* titanium trialuminide (space group P4/mmm): EAM (force field) cell volume per atom 17.0 A^3/atom
* B1 Ga1 P2 (space group P-4m2), at 3 GPa: DFT-PBE cell volume per atom 15.5 A^3/atom
* ε-tantalum(III) nitride (space group P-62m), at 3 GPa: DFT-PBEsol cell volume per atom 11.1 A^3/atom [experiment: TaN (P-62m) at ambient pressure: volume 11.34 Å³/atom (diffraction)]
* Be1 Se2 Zn1 (space group R3m): PET-MAD-S 1.6 (machine-learned potential) cell volume per atom 19.9 A^3/atom
* K2PtBr4 (space group P4/mmm), +1% biaxial strain in the (001) plane: PET-MAD-S 1.6 (machine-learned potential) cell volume per atom 34.1 A^3/atom
* rhombohedral LaAlO3 (space group R-3c), at 8 GPa: SCAN cell volume per atom 10.5 A^3/atom [experiment: LaAlO3 (R-3c) at ambient pressure: volume 10.85 Å³/atom (diffraction)]
* Hf1 N1 Ta1 (space group P4/nmm): DFT-PBEsol cell volume per atom 14.2 A^3/atom
* TiHfCN (space group P3m1): DFT-PBE cell volume per atom 11.1 A^3/atom
* In1 Li1 Si1 (space group F-43m): DFT-PBEsol cell volume per atom 19.8 A^3/atom
* α-zirconium (space group P63/mmc), under biaxial strain of -1% in the (0001) plane: EAM (force field) cell volume per atom 23.1 A^3/atom [experiment: unstrained Zr (P63/mmc): volume 23.28 Å³/atom (diffraction)]
* B1 In1 N2 (space group I-42d): DFT-r2SCAN cell volume per atom 9.6 A^3/atom
* hexagonal yttrium disilicide: PET-OMat-S (machine-learned potential) cell volume per atom 19.1 A^3/atom [experiment: volume 17.71 Å³/atom (diffraction)]
* C2 Hf1 Ta1 (space group P4/mmm), (1+1) SL: DFT-PBE cell volume per atom 11.6 A^3/atom
* Al1 B1 P2 (space group P3m1), under biaxial strain of +0.5% in the (11-20) plane: DFT-PBE cell volume per atom 16.2 A^3/atom
* Al1 C1 Nb1 Ti1 (space group P-6m2): SevenNet-l3i5 (machine-learned potential) cell volume per atom 14.4 A^3/atom
* rock-salt strontium monosulfide (space group Fm-3m), at 4 GPa: DFT-r2SCAN cell volume per atom 25.9 A^3/atom [experiment: SrS (Fm-3m) at ambient pressure: volume 27.26 Å³/atom (diffraction)]